DFT results

DFT-PBEsol predicts that chalcopyrite CuInS2 [I-42d] has a volume of 20.8 Å³ per atom. Measurements on CuInS2 (I-42d) find a volume of 21.22 Å³/atom (diffraction). rVV10 gives Sn2TiSe6 [No. 12] a volume of 25.7 Å³ per atom. hybrid DFT (HSE06) predicts that InGaNAs [R3m] (-1% biaxial strain in the (0001) plane) has a volume of 18.8 Å³ per atom. SevenNet-l3i5 (machine-learned potential) gives InNa5O4 [No. 10] a volume of 13.6 Å³ per atom. DFT (LDA) gives Hg4Se2STe [No. 38] a volume of 28.6 Å³ per atom. optB88-vdW gives Tl2In3P3S3 [Pm] a volume of 28.1 Å³ per atom. hybrid DFT (HSE06) predicts that NbTiCN [R3m] has a volume of 10.2 Å³ per atom. DFT (r2SCAN) predicts that FeMnCo2Sc2Ge4 [No. 21] (remark: not the ground state) has a volume of 15.4 Å³ per atom. DFT (r2SCAN) predicts that HgZnS2 [Pna21] (+1% biaxial strain in the (001) plane) has a volume of 22.8 Å³ per atom. DFT-PBEsol gives TiNb6Ga [Amm2] a volume of 17.1 Å³ per atom. DFT (r2SCAN) predicts that AlZnTi6 [No. 200] has a volume of 16.3 Å³ per atom. DFT (LDA) predicts that orthorhombic InYO3 has a volume of 12.5 Å³ per atom. When InYO3 (P63cm) is measured, the volume is 13.86 Å³/atom (diffraction).